When BrIn in Cmcm (uniaxial strain ∥ [100]: -1%) is calculated with HSE06@PBE, the computed band gap is 1.52 eV. Experimentally, unstrained BrIn (Cmcm) has a band gap of 2.13 eV (single crystal, 2 K, wavelength-modulated absorption).

We ran DFT (PBE) on HfNbSi8Ti2 in Amm2 and found that its volume is 15.1 Å³ per atom.

When an atomically thin sheet of NbTe4W is calculated with DFT (PBEsol), the work function is 5.00 eV.

We ran DFT (PBE) on IrNi2Si8Ti in Cmmm (remark: doubtful: it includes the strain energy of another functional's geometry) and found that its energy of formation is -0.30 eV per atom.

We ran rSCAN on Cr2Ge6Ti in C222 and found that its net moment is 0.38 μB per atom.

We ran WC on Ta5HfC6 in P-3m1 (remark: doubtful: it includes the strain energy of another functional's geometry) and found that its energy of formation is -0.74 eV per atom.

We ran DFT (PBEsol) on GaInSb2 in Cc and found that its energy relative to the P3m1 order is -4.999 meV/atom.

We ran DFT (PBE) on Cd2SeTe in Cm and found that its computed band gap is 0.43 eV.